Nb2CSn MAX phase was studied in PBEsol, where its density equals 8.446 g cm⁻³, its nearest-neighbor distance averaged over all atoms equals 2.380 Å, its a-axis lattice constant equals 3.233 Å, its c equals 13.75 Å and its ⟨dNN⟩ (Sn site, 6-fold coordination) equals 2.963 Å. In the lab, Nb2CSn (P63/mmc) shows a density of 8.4 g/cm³ and a = 3.238 Å (powder, X-ray diffraction).
Within PBEsol, AlB2-type TaB2 is found to have a density of 12.39 g cm⁻³, a nearest-neighbor distance averaged over all atoms of 1.997 Å, an a-axis lattice constant of 3.089 Å, a c of 3.284 Å and a ⟨dNN⟩ (Ta site, 12-fold coordination) of 2.425 Å. In the lab, it shows a density of 12.58 g/cm³ and a = 3.098, c = 3.227 Å.